C6Cr23 (space group Fm-3m) | revPBE+D3 | lattice constant a 10.422 Å; vs experimental value: a = 10.638 Å (cubic)
full-Heusler HfNi2Sn (space group Fm-3m) | optB86b-vdW | lattice constant a 6.233 Å; vs experimental value: a = 6.237 Å (AlCu2Mn type, powder)
brucite (H2MgO2) | PET-OMat, harmonic, on a structure that the potential relaxed and DFT didn't (remark: without LO-TO splitting) | highest zone-center phonon 3775 cm⁻¹; vs experimental value: highest zone-centre phonon 3650 cm⁻¹ (layered 1T brucite type, Raman spectroscopy)
helvine (Be3Mn4O12SSi3) | MS2 | isotropic shear modulus 44.8 GPa | isotropic Young's modulus 120 GPa | isotropic Poisson's ratio 0.336 | elastic constant C11 169 GPa | elastic constant C12 98.7 GPa | elastic constant C13 98.7 GPa